First-principles data

Rb2Sn(IO3)6 (space group R-3) was studied in r2SCAN shifted to the HSE06 gap, where its n∞ equals 1.96, its ε_inf equals 3.83, its 589 nm refractive index equals 2.01, its Δn(λ → ∞) equals 0.088, its 589 nm birefringence equals 0.094 and its Abbe no. equals 25. Y6As3P2Se (space group C2/m) was studied in r2SCAN, where its mean Bader charge on yttrium atoms equals 1.83 e, its mean Bader charge on arsenic atoms equals -1.86 e, its mean Bader charge on phosphorus atoms equals -1.94 e and its mean Bader charge on selenium atoms equals -1.49 e. MgCuZn3 (space group Cmcm) was studied in r2SCAN (remark: elastically unstable), where its elastic modulus c44 equals -96.8 GPa, its elastic modulus c55 equals 47.8 GPa and its elastic modulus c66 equals 50.3 GPa. Within r2SCAN + spin-orbit coupling, Ge(SeO3)2 (space group P21/c) is found to have a valence-band spin splitting of 0.00 meV, a valence-band spin-splitting strength αv of 0.00 eV Å, a spin-orbit-induced spin splitting in the conduction band of 0.00 meV and a conduction-band spin-splitting coefficient α of 0.00 eV Å. Within r2SCAN, BaMgRhAl2 (space group P4/mmm) is found to have a net spin moment of 0.14 μB per atom. In the lab, Cu3(PO4)2 (P-1) shows a volume of 10.82 Å³/atom (diffraction). copper phosphate (Cu3(PO4)2) (space group P-1) was studied in r2SCAN, where its cell volume per atom equals 10.9 A^3/atom. Ba2Mg4Ge3Bi (space group P-4m2) was studied in r2SCAN, where its partial DOS of Ba 5d states at EF per eV and Ba atom equals 0.066, its partial DOS of Ge 4s states at EF per eV and Ge atom equals 0.012, its partial DOS of Ge 4p states at EF per eV and Ge atom equals 0.32, its partial DOS of Bi 6s states at EF per eV and Bi atom equals 0.034 and its partial DOS of Bi 6p states at EF per eV and Bi atom equals 0.24. SrCoIrSi2 (space group I-4m2) was studied in r2SCAN (remark: metallic, and in good metals electrons carry most of the heat), where its κel at 300 K from the Wiedemann–Franz relation equals 41 W/m-K, its bulk/shear modulus ratio equals 1.22, its speed of sound (longitudinal) equals 5.04 km s⁻¹, its shear wave velocity equals 3.16 km s⁻¹, its mean acoustic wave velocity equals 3.48 km s⁻¹, its θ_Debye equals 401 K and its minimum phonon thermal conductivity equals 0.95 W/m-K. BaHf2N3 (space group Immm) was studied in r2SCAN, where its cell volume per atom equals 15.4 A^3/atom. RbGaSnTe3 (space group Cmcm) was studied in r2SCAN+rVV10, where its Rb 4p orbital occupancy per atom equals 6.0, its barycentre of the filled part of the Rb 4p band referenced to the Fermi energy equals -12.01 eV, its Ga 4s orbital occupancy per atom equals 1.2, its barycentre of the filled part of the Ga 4s band referenced to the Fermi energy equals -7.33 eV, its Ga 4p orbital occupancy per atom equals 1.9 and its Sn 5s orbital occupancy per atom equals 1.9. zinc-blende gallium(III) nitride was studied in r2SCAN, where its Ga 4s orbital occupancy per atom equals 0.7, its occupied Ga 4s band center relative to the valence band maximum equals -7.26 eV, its Ga 4p orbital occupancy per atom equals 1.0, its occupied Ga 4p band center relative to the valence band maximum equals -3.33 eV, its N 2p orbital occupancy per atom equals 4.2 and its occupied N 2p band center relative to the valence band maximum equals -2.84 eV. FrGdMo2O8 (space group P-3m1) was studied in r2SCAN+U shifted to the HSE06 gap, where its n∞ equals 1.76, its ε_inf equals 3.11, its 589 nm refractive index equals 1.80, its Δn(λ → ∞) equals 0.032, its 589 nm birefringence equals 0.033 and its Abbe no. equals 31. KSr3RhO6 (space group R-3c) was studied in r2SCAN, where its ΔE to next VB (same spin) equals 0.00 eV. Within r2SCAN, CsRbGa2As2O7 (space group Imm2) is found to have a mean Bader basin volume V_Bader of Cs of 36.4 Å³, a mean Bader basin volume V_Bader of Rb of 28.8 Å³, a mean Bader basin volume V_Bader of Ga of 9.1 Å³, a mean Bader basin volume V_Bader of As of 20.9 Å³ and a mean Bader basin volume V_Bader of O of 16.9 Å³. Within r2SCAN, Sc5Rh4Cu (space group P4/mmm) is found to have a volume-specific absorption cross-section σ_abs/V of a small sphere in H₂O (400–700 nm) of 24 μm²/μm³ and a volume-specific absorption cross-section σ_abs/V of a small sphere in H₂O (700–1350 nm) of 5.3 μm²/μm³. Within r2SCAN, YPtP (space group P63/mmc) is found to have a cell volume per atom of 19.0 A^3/atom.